Simulation summary

With PBEsol, we obtain for A15 Cr3Pt in No. 223 a cell length a of 4.613 Å, a density of 11.88 g/cm3 and a mean nearest-neighbor separation of 2.374 Å. Experiment gives Cr3Pt (Pm-3n) a = 4.712 Å (diffraction). Calculations on UIr in No. 14 with PBEsol yield a cell length a of 5.595 Å, a b of 10.25 Å, a lattice constant c of 5.538 Å, a density of 18.29 g/cm3, a mean nearest-neighbor separation of 2.707 Å and a lattice angle β of the conventional cell of 100.2 degrees. When it is measured, b = 10.59 Å (on the paper's own axes). Calculations on Nb3VO10 in No. 6 with r2SCAN yield a cell length a of 3.996 Å, a b of 3.763 Å, a lattice constant c of 12.62 Å, a density of 4.282 g/cm3, a mean nearest-neighbor separation of 1.808 Å and a lattice angle β of the conventional cell of 90.09 degrees. Calculations on Pb2BiTaO6 in No. 12 (biaxial ε∥ = -1%, (100) plane) with PBEsol yield a cell length a of 10.09 Å, a b of 5.813 Å, a lattice constant c of 6.028 Å, a density of 10.18 g/cm3, a mean nearest-neighbor separation of 2.126 Å and a minimum distance from Pb to its nearest neighbors of 2.490 Å. With PBEsol, we obtain for Bi in No. 62 (starting from the orthorhombic Pnma phase) a cell length a of 6.371 Å, a b of 4.599 Å, a lattice constant c of 4.531 Å, a density of 10.46 g/cm3, a mean nearest-neighbor separation of 3.213 Å and a minimum distance from Bi to any other atom of 3.213 Å. Experimentally, Bi (A7, R-3m) has a density of 9.8 g/cm³ (293 K). Calculations on TlPtAsO6 in P312 with r2SCAN yield a cell length a of 5.083 Å, a lattice constant c of 4.721 Å, a density of 8.966 g/cm3 and a mean nearest-neighbor separation of 1.915 Å. With r2SCAN, we obtain for Mg6Ir4ZnCdSi4 in No. 8 a cell length a of 18.95 Å, a b of 4.158 Å, a lattice constant c of 7.193 Å, a density of 7.626 g/cm3, a mean nearest-neighbor separation of 2.577 Å and a lattice angle β of the conventional cell of 112.2 degrees. Calculations on La2Au6Al in No. 164 (uniaxially strained by +1.6% along [0001]) with r2SCAN yield a cell length a of 6.315 Å, a lattice constant c of 5.657 Å, a density of 12.63 g/cm3, a mean nearest-neighbor separation of 2.744 Å, a minimum distance from Au to its nearest neighbors of 2.616 Å and a longest Au–X distance (X = first-shell neighbor) of 3.407 Å. Calculations on Ag2CdSnSe2Te2 in Fmm2 with r2SCAN yield a cell length a of 8.718 Å, a b of 8.962 Å, a lattice constant c of 12.65 Å, a density of 5.779 g/cm3 and a mean nearest-neighbor separation of 2.666 Å. With r2SCAN, we obtain for La4PdPt3Si4 in No. 5 (biaxial ε∥ = -1%, (001) plane) a cell length a of 5.985 Å, a b of 14.48 Å, a lattice constant c of 6.108 Å, a density of 8.530 g/cm3, a mean nearest-neighbor separation of 2.679 Å and a minimum distance from La to its nearest neighbors of 3.159 Å. With PBEsol, we obtain for PuCo3 in R-3m (+0.5% biaxial strain in the (0001) plane) (remark: doubtful) a cell length a of 4.833 Å, a lattice constant c of 23.86 Å, a density of 13.03 g/cm3, a mean nearest-neighbor separation of 2.503 Å, a minimum distance from Pu to its nearest neighbors of 2.790 Å and a longest Pu–X distance (X = first-shell neighbor) of 3.353 Å. In the lab, unstrained PuCo3 (PuNi3 type, R-3m) shows a = 5.003, c = 24.42 Å. Calculations on Ti12CO3N2 in No. 35 (under 5 GPa) with r2SCAN yield a cell length a of 6.942 Å, a b of 6.950 Å, a lattice constant c of 9.008 Å, a density of 5.062 g/cm3, a mean nearest-neighbor separation of 2.045 Å and a minimum distance from Ti to its nearest neighbors of 2.022 Å. Calculations on pyrite-type PdSe2 with r2SCAN yield a cell length a of 6.236 Å, a density of 7.239 g/cm3, a mean nearest-neighbor separation of 2.467 Å, a minimum distance from Pd to its nearest neighbors of 2.617 Å and a longest Pd–X distance (X = first-shell neighbor) of 2.617 Å. As measured, PdSe2 (distorted pyrite-type orthorhombic, Pbca) has a density of 6.77 g/cm³. Calculations on Ag2Al2STe3 in P1 with HSE06 yield a cell length a of 6.173 Å, a b of 6.290 Å, a lattice constant c of 7.214 Å, a density of 5.044 g/cm3 and a mean nearest-neighbor separation of 2.491 Å. With rev-vdW-DF2, we obtain for SnS in Imm2 (+2% uniaxial strain along [001]) a cell length a of 4.069 Å, a b of 5.806 Å, a lattice constant c of 4.197 Å, a density of 5.051 g/cm3 and an average transverse strain of -0.599 %. Experiment gives unstrained SnS (herzenbergite, Pnma) a density of 5.197 g/cm³ (calculated from cell, X-ray). With HSE06, we obtain for NaLiSc2S4 in No. 156 (biaxial ε∥ = -1.5%, (0001) plane) a cell length a of 3.653 Å, a lattice constant c of 26.02 Å, a density of 2.740 g/cm3, a mean nearest-neighbor separation of 2.613 Å, a minimum distance from Li to its nearest neighbors of 2.626 Å and a longest Li–X distance (X = first-shell neighbor) of 2.754 Å. With PBEsol, we obtain for Co2AlSi in Fm-3m (no spin) a cell length a of 5.553 Å, a density of 6.708 g/cm3 and a mean nearest-neighbor separation of 2.405 Å. With r2SCAN, we obtain for Ti2Ru7 in No. 69 (uniaxially strained by +1% along [001]) a cell length a of 4.640 Å, a b of 8.994 Å, a lattice constant c of 12.59 Å, a density of 10.15 g/cm3, a mean nearest-neighbor separation of 2.508 Å and a minimum distance from Ti to its nearest neighbors of 2.752 Å. With HSE06, we obtain for Y2GaAlN4 in No. 12 (uniaxially strained by -1% along [010]) a cell length a of 10.39 Å, a b of 3.204 Å, a lattice constant c of 5.634 Å, a density of 5.942 g/cm3, a mean nearest-neighbor separation of 2.209 Å and a minimum distance from N to its nearest neighbors of 2.147 Å. With r2SCAN, we obtain for In4BNP4 in No. 160 (uniaxially strained by -2.4% along [0001]) a cell length a of 3.889 Å, a lattice constant c of 47.03 Å, a density of 4.917 g/cm3, a mean nearest-neighbor separation of 2.260 Å, a minimum distance from B to its nearest neighbors of 1.923 Å and a longest B–X distance (X = first-shell neighbor) of 1.923 Å. Calculations on C16H4Cl4N4 in No. 2 (under 0.5 GPa) with HSE06+D3 yield a cell length a of 5.773 Å, a b of 6.117 Å, a lattice constant c of 10.44 Å, a density of 1.855 g/cm3, a mean nearest-neighbor separation of 1.314 Å and a minimum distance from Cl to its nearest neighbors of 1.703 Å. With r2SCAN, we obtain for SrCaIr2O6 in C2/m a cell length a of 9.954 Å, a b of 3.205 Å, a lattice constant c of 14.80 Å, a density of 8.553 g/cm3, a mean nearest-neighbor separation of 2.089 Å and a lattice angle β of the conventional cell of 90.16 degrees. Calculations on Sn3Ge7Si2 in Cm (+2% biaxial strain in the (010) plane) with r2SCAN yield a cell length a of 15.74 Å, a b of 4.066 Å, a lattice constant c of 10.08 Å, a density of 4.929 g/cm3, a mean nearest-neighbor separation of 2.514 Å and a minimum distance from Ge to its nearest neighbors of 2.435 Å. Calculations on ZnInF6 in No. 148 (uniaxially strained by +2.4% along [0001]) with r2SCAN yield a cell length a of 5.032 Å, a lattice constant c of 14.34 Å, a density of 4.662 g/cm3, a mean nearest-neighbor separation of 1.959 Å, a minimum distance from In to its nearest neighbors of 2.077 Å and a longest In–X distance (X = first-shell neighbor) of 2.077 Å. Calculations on Pd5AuAgIn5 in No. 8 with r2SCAN yield a cell length a of 9.640 Å, a b of 5.644 Å, a lattice constant c of 9.070 Å, a density of 9.496 g/cm3, a mean nearest-neighbor separation of 2.756 Å and a lattice angle β of the conventional cell of 90.62 degrees. Calculations on ZnAl2SnN4 in Pm (+2% biaxial strain in the (001) plane) with r2SCAN yield a cell length a of 5.389 Å, a b of 3.301 Å, a lattice constant c of 5.503 Å, a density of 4.988 g/cm3, a mean nearest-neighbor separation of 1.934 Å and a minimum distance from Al to its nearest neighbors of 1.883 Å. Calculations on VSn2TaTe7Se in Pm (at 2 GPa) with r2SCAN+D3(BJ) yield a cell length a of 7.251 Å, a b of 3.723 Å, a lattice constant c of 12.10 Å, a density of 7.339 g/cm3, a mean nearest-neighbor separation of 2.705 Å and a minimum distance from Ta to its nearest neighbors of 2.744 Å. With r2SCAN, we obtain for C14 TaCo2 in P63/mmc (+1% biaxial strain in the (0001) plane) a cell length a of 4.758 Å, a lattice constant c of 7.651 Å, a density of 13.23 g/cm3, a mean nearest-neighbor separation of 2.494 Å, a minimum distance from Co to its nearest neighbors of 2.358 Å and a longest Co–X distance (X = first-shell neighbor) of 2.390 Å. In experiments on unstrained TaCo2 (α, MgZn2 type, P63/mmc), a = 4.797, c = 7.827 Å (X-ray diffraction) and the density is 12.73 g/cm³ (X-ray density, X-ray diffraction). Calculations on LaRuPbSi in No. 11 (uniaxially strained by +1% along [010]) with r2SCAN yield a cell length a of 4.543 Å, a b of 4.460 Å, a lattice constant c of 9.088 Å, a density of 8.751 g/cm3, a mean nearest-neighbor separation of 2.636 Å and a minimum distance from Si to its nearest neighbors of 2.374 Å. With PBEsol, we obtain for Co3Al2 in P4/mmm (+1.5% biaxial strain in the (001) plane) a cell length a of 2.842 Å, a lattice constant c of 13.91 Å, a density of 6.819 g/cm3, a mean nearest-neighbor separation of 2.439 Å, a minimum distance from Al to its nearest neighbors of 2.449 Å and a longest Al–X distance (X = first-shell neighbor) of 2.457 Å. With PBEsol, we obtain for NpSi3 in No. 123 (biaxial ε∥ = +2.4%, (001) plane) a cell length a of 4.070 Å, a lattice constant c of 3.881 Å, a density of 8.300 g/cm3, a mean nearest-neighbor separation of 2.812 Å, a minimum distance from Np to its nearest neighbors of 2.812 Å and a longest Np–X distance (X = first-shell neighbor) of 2.878 Å. With r2SCAN+rVV10, we obtain for WMoSTe3 in No. 156 a cell length a of 3.446 Å, a lattice constant c of 27.65 Å, a density of 8.112 g/cm3 and a mean nearest-neighbor separation of 2.627 Å.